crystal & space group & case & theory & remark & result & measured \\
\hline
MoRu & P-6m2 & (11-20) face, 5.5 Å thin film & PET-OMAD-S (machine-learned potential) & - & surface energy 2.90 J/m² & - \\
TiMo2Si6 & C222 & (001) surface, 13.0 Å film & PBE & - & work function 4.30 eV & - \\
tetragonal HfO2 & - & (100) face, 9.0 Å thin film & HSE06@PBE & - & electron affinity 1.49 eV & HfO2 (phase not stated): electron affinity 2.5 eV \\
Cd6SnSb & P4/mmm & Pb substituting for Cd (next to 8 Cd and 2 Sb), 16.7% Pb & PBE+SOC & - & density of states within about 0.4 eV of the Fermi level 0.441 states/eV per atom & - \\
ordered GaS0.5Se0.5 & - & freestanding sheet & PBEsol+SOC & doubtful & electron affinity 3.99 eV & - \\
MoSTe & R3m & - & HSE06@PBE & - & calculated band gap 0.88 eV & - \\
6H-SZn & - & (10-10) face, 10.9 Å thin film & SevenNet-0 (machine-learned potential) & - & surface energy 0.77 J/m² & - \\
ordered InTe0.5Se0.5 & C2/m & freestanding sheet, number of layers: 1 & LDA & - & electron affinity 3.98 eV & - \\
SiPb & P63mc & - & PBE & doubtful & density of states within about 0.2 eV of the Fermi level 0.079 states/eV per atom & - \\
Mg4O8SiSn & F-43m & neutral Sn-on-Mg antisite, 28-atom cell, chemical potentials of the pure elements & AM05 & doubtful: it includes the strain energy of another functional's geometry & formation energy 4.95 eV & - \\
NiW & P4/mmm & (110) face, 11.3 Å thin film & PBE & doubtful: it includes the strain energy of another functional's geometry & surface energy 2.77 J/m² & - \\
CoRu & P2/m & (001) face, 6.4 Å thin film & PBE & - & calculated band gap 0.00 eV & - \\
PtSb2 & P-3m1 & (10-10) face, 10.4 Å thin film & r²SCAN & - & work function 4.57 eV & - \\
arsenopyrite AsFeS & - & - & PBEsol & - & lattice constant a 5.662 Å; lattice constant b 5.592 Å; lattice constant c 5.683 Å; density 6.490 g/cm³; mean distance to the nearest neighbour 2.223 Å; β of the conventional cell 112.2 ° & a = 5.761, b = 5.684, c = 5.767 Å (single crystal, 298 K, single-crystal X-ray diffraction, on the paper's own axes), density 6 g/cm³ (arsenopyrite, specific gravity) \\
NbO4V & I4_1md & (110) face, 4.7 Å thin film & r²SCAN & - & magnetic moment 0.33 μB per atom & - \\
ISbSe & Pnma & neutral I monovacancy, 24 atoms/cell & PBE+D3(BJ) & - & calculated widest gap near the Fermi level 0.827 eV; calculated gap between filled and empty levels 0.000 eV & undoped ISbSe (Pnma): band gap 1.66 eV \\
InGaTe5 & I-4 & (100) surface, 4.0 Å film & PET-OMat-S (machine-learned potential) & doubtful: the cell's symmetry or starting geometry may have kept it from a lower structure & surface energy 0.18 J/m² & - \\
ordered Ge0.5Si0.5O2 & Pmn2_1 & (010) face, 8.7 Å thin film & PBE+D3(BJ) & - & calculated smallest direct gap 3.221 eV & - \\
BiNi6SbSn2 & Pmm2 & - & revPBE & doubtful: it includes the strain energy of another functional's geometry & formation energy -0.04 eV per atom & - \\
Pb2CGe & R3m & (11-20) surface, 8.2 Å film & PBE & doubtful: the cells may differ in a second way, such as a distortion that only some of them made, so their differences needn't come from the stated change & density of states within about 0.2 eV of the Fermi level 0.399 states/eV per atom & - \\
GeS6Se2SiSn2 & - & freestanding sheet & MACE-MPA-0 (machine-learned potential) & - & energy of mixing from Sn2SiGeSe8 and Sn2SiGeS8 as such sheets -2.109 meV/atom & - \\
hexagonal perovskite Cl3NiRb & - & - & PBEsol & doubtful & hole mass (harmonic mean over directions) 1.444 m_e & - \\
L12 CuNi3 & - & - & LAK & doubtful: it includes the strain energy of another functional's geometry & energy of mixing from Ni and Cu in the Fm-3m structure 78.16 meV/atom & - \\
W4Ag & I4/mmm & - & PBEsol & - & lattice constant a 3.224 Å; lattice constant c 15.38 Å; density 17.52 g/cm³; mean distance to the nearest neighbour 2.698 Å; shortest distance between two atoms 2.671 Å & - \\